When vacancy-ordered double perovskite Rb2SnCl6 [Fm-3m] is calculated with GW (G0W0@PBE), the calculated energy band gap is 5.0 eV. When Rb2SnCl6 (Fm-3m) is measured, the optical gap is 4.42 eV (powder, diffuse reflectance).